formula; space group; system; method; remark; result; experiment
Co5Al; Cmmm; -; MACE-MPA-0 (machine-learned potential); -; "shear modulus (Hill average) 74.28 GPa; Young's modulus (Hill average) 194.4 GPa; Poisson's ratio (Hill average) 0.309; longitudinal speed of sound in a polycrystal 5.835 km/s; transverse speed of sound in a polycrystal 3.069 km/s; elastic Debye temperature 455.5 K"; -
ZnAl2SeTe3; P1; -; r2SCAN meta-GGA; -; mean electron effective mass 0.23 electron masses; -
fcc palladium; -; ε_[111] = +0.8%, uniaxial; DFT (PBEsol); -; "density of states within about 0.2 eV of the Fermi level 2.202 states/eV per atom; mean Fermi velocity 2.970 10⁵ m/s; Drude plasma energy (mean over directions) 7.494 eV; Drude plasma energy (in the basal plane) 7.560 eV; Drude plasma energy (along c) 7.361 eV; resistivity times mean free path, ρλ (mean over directions) 4.045 10⁻¹⁶ Ω m²"; unstrained Pd (Fm-3m): plasma energy = 6.5 eV (crystalline, Drude fit), plasma energy = 5.5 eV, plasma energy = 5.46 eV (Drude fit by eye to infrared optical constants)
V3PtB4; Pmmm; -; BLYP; -; density of states within about 0.2 eV of the Fermi level 0.811 states/eV per atom; -
rock-salt hafnium mononitride; -; -; vdW-DF3-opt2; -; volume 11.5 Å³ per atom; volume = 11.53 Å³/atom (diffraction)
alpha-zirconium; -; under +3% shear between [11-20] and [0001]; r2SCAN meta-GGA; -; resistivity at 300 K 44.8 μΩ cm; unstrained Zr (P63/mmc): resistivity = 41 μΩ cm (293 K, soft)
Ag2CdSiSeTe3; Cm; -; BEEF-vdW; -; formation energy -0.20 eV per atom; -
Cs4H4TeSSe2; Cm; -; DFT-LDA; doubtful: it includes the strain energy of another functional's geometry; energy of mixing from Cs2H2SSe and Cs2H2TeSe in the P1 structure 0.763 meV/atom; -
InGaSSe2; R3m; -; rVV10; -; "elastic constant C33 48.61 GPa; elastic constant C44 9.15 GPa; Poisson's ratio (Hill average) 0.295"; -
MoNb2Al9; Fmmm; -; r2SCAN meta-GGA; -; volume 15.5 Å³ per atom; -
Ti2Nb3N5; P-6m2; -; WC; doubtful: it includes the strain energy of another functional's geometry; formation energy -1.66 eV per atom; -
rhombohedral graphite (carbon); -; ε_[11-20] = +2%, uniaxial; GFN1-xTB (tight binding); -; lowest optical phonon at the zone centre (negative if imaginary) 771.5 cm⁻¹; -
B1 yttrium mononitride; -; +3% strain along the [001] axis, no transverse cell relaxation; TM; -; "energy relative to the unstrained cell 12.00 meV/atom; uniaxial stress, positive in tension 8.541 GPa"; -
Sr2PtRh3; R-3m; -; DFT (PBEsol); -; resistivity at 300 K 32.8 μΩ cm; -
AgLaPtAu; R3m; -; r2SCAN meta-GGA; -; "resistivity times mean free path, ρλ (in the basal plane) 15.63 10⁻¹⁶ Ω m²; resistivity times mean free path, ρλ (along c) 43.37 10⁻¹⁶ Ω m²"; -
Nb2VMoC4; R3m; -; DFT (PBEsol); -; volume 10.2 Å³ per atom; -
YZrIn; P63/mmc; -; PET-OMat-S (machine-learned potential); without LO-TO splitting; highest zone-center phonon frequency 171 cm⁻¹; -
IBr3; P-1; at a pressure of 2 GPa; DD-RSH-CAM; -; theoretical smallest direct gap 2.211 eV; -
magnesium sulphate; Pmn21; -; rMS-RPBEl; -; theoretical smallest direct gap 6.714 eV; -
Zr2HfNbSe8; C2/m; +1% (100) biaxial strain; rVV10; -; lowest optical phonon at the zone centre (negative if imaginary) 54.93 cm⁻¹; -
HfRu3N4; Pm-3m; -; DFT-LDA; doubtful: it includes the strain energy of another functional's geometry; formation energy -0.18 eV per atom; -
Au4Zn3; I4/mmm; -; PET-OMat-S (machine-learned potential); -; "elastic constant C11 90.32 GPa; elastic constant C12 94.51 GPa; elastic constant C13 101.2 GPa; elastic constant C33 154.2 GPa; elastic constant C44 20.29 GPa"; -
Ag3Ga3S3Te2Se; P31m; -; rVV10; -; formation energy -0.15 eV per atom; -
CdAl2Te4; P-42m; -; PET-MAD-S 1.6 (machine-learned potential); without LO-TO splitting; highest zone-center phonon frequency 349 cm⁻¹; -